DFT results

Calculations on ZrSn$_{3}$S$_{8}$ (R$\bar{3}$m) (biaxially strained by +1.5% in the (0001) plane) with r²SCAN yield a m$_{h}$* (harmonic average over directions) of 1.020 mₑ, a ΔE vs. the undeformed cell of 3.313 meV per atom and an avg. in-plane stress (+ = tension) of 1.437 GPa.

In the lab, Al0.5Ga1.5O3 (alloy, monoclinic beta, C2/m) shows a band gap of 5.15 eV (film, XPS energy loss onset). With PBE+SOC, we obtain for Ga$_{3}$AlO$_{6}$ (Cm) (biaxially strained by +0.5% in the (100) plane) a theoretical electronic band gap of 2.3 eV.

Calculations on Fe2RuPb (Fm-3m) with r²SCAN yield a net magnetization of 1.7 μ_B/atom.

With r²SCAN, we obtain for BaPbZrSnO$_{6}$ (Pmmm) a theoretical smallest valence-to-conduction band gap at the same k-point of 3.853 eV.

Calculations on CdZnSSe (Pmm2) (biaxially strained by +1.5% in the (100) plane) with Stillinger-Weber (force field) yield a lowest Γ-point phonon frequency excluding acoustic modes (imaginary reported as negative) of 126.5 1/cm.

Calculations on TiSiO$_{4}$ (titanium orthosilicate) (Cmmm) (using the GeSiO$_{4}$ cell parameters) with HSE yield a theoretical electronic band gap of 2.8 eV.

Calculations on PbSb$_{2}$O$_{6}$ (lead metaantimonate) (P$\bar{3}$1m) (+2.4% (10$\bar{1}$0) biaxial strain, out-of-plane dimension fixed) with GGA-PBEsol yield a CBM effective mass of 0.39 mₑ.

With r²SCAN, we obtain for Rb$_{2}$Cr$_{4}$O$_{9}$ (P4$_{2}$/m) a largest local spin magnetic moment μ$_{spin}$ of 2.020 Bohr magnetons.

In the lab, unstrained NbAs (I41md) shows a volume of 17.39 Å³/atom (diffraction). With WC, we obtain for NbAs (niobium monoarsenide) (I4$_{1}$md) (biaxially strained by -2% in the (001) plane) a V/N of 17 Å³/atom.

With GGA-PBEsol, we obtain for TaNbC2 (R-3m) a V/N of 11 Å³/atom.

In the lab, FeNi3 (phase not stated) shows a Debye temperature of 400 K (calorimetric, approximate value, specific heat). With GGA-PBE, we obtain for L12 FeNi$_{3}$ (Pm$\bar{3}$m) a Debye temperature (elastic) of 492.7 K.

Calculations on Cu$_{2}$InAlO$_{4}$ (P2/m) with MACE-MPA-0+D3(BJ) (machine-learned potential) yield a formation enthalpy of -1.7 eV atom⁻¹.